{"compound": "Ag3AsS4", "space_group": "Pmn21", "system": "at 2 GPa", "method": "DFT (r2SCAN)", "volume [Å³ per atom]": 21.4, "lab value": "Ag3AsS4 (Pmn21) at ambient pressure: volume 22.33 Å³/atom (diffraction)"}
{"compound": "carbon tetrafluoride", "space_group": "No. 36", "system": "at 2 GPa", "method": "PET-MAD-S 1.6+D3(BJ) (machine-learned potential)", "volume [Å³ per atom]": 10.8, "lab value": "CF4 (C2/c) at ambient pressure: volume 13.28 Å³/atom (diffraction)"}
{"compound": "WMo2Ge2Si4", "space_group": "C2/m", "method": "DFT (PBEsol)", "volume [Å³ per atom]": 13.8}
{"compound": "NiZnC6N6", "space_group": "No. 225", "method": "PET-OMat-S (machine-learned potential)", "volume [Å³ per atom]": 20.1}
{"compound": "C2H6Zn", "space_group": "No. 14", "system": "at 1 GPa", "method": "r2SCAN+D3(BJ)", "volume [Å³ per atom]": 8.5, "lab value": "C2H6Zn (P21/c) at ambient pressure: volume 10.61 Å³/atom (150 K, diffraction)"}
{"compound": "xenon", "space_group": "No. 194", "method": "PET-OMat-S+D3(BJ) (machine-learned potential)", "volume [Å³ per atom]": 63.1}
{"compound": "In7N2P5", "space_group": "I-4m2", "method": "PET-OMat-S (machine-learned potential)", "volume [Å³ per atom]": 23.1}
{"compound": "Co-Ni-Ag compound CoNiAg2", "space_group": "No. 187", "method": "hybrid DFT (HSE06)", "remark": "doubtful", "volume [Å³ per atom]": 15.3}
{"compound": "V-Au-Al-Ga compound V2Au2Al3Ga", "space_group": "No. 69", "method": "PET-MAD-S 1.6 (machine-learned potential)", "volume [Å³ per atom]": 14.8}
{"compound": "beta-Ga2Se3", "space_group": "Cc", "method": "PET-MAD-S 1.6 (machine-learned potential)", "volume [Å³ per atom]": 25.2, "lab value": "volume 24.56 Å³/atom (diffraction)"}
{"compound": "V-Pt compound V2Pt3", "space_group": "No. 71", "method": "DFT (r2SCAN)", "volume [Å³ per atom]": 14.3}
{"compound": "BaSb3 (barium antimonide)", "space_group": "No. 14", "system": "at 8 GPa", "method": "DFT (PBEsol)", "volume [Å³ per atom]": 26.8}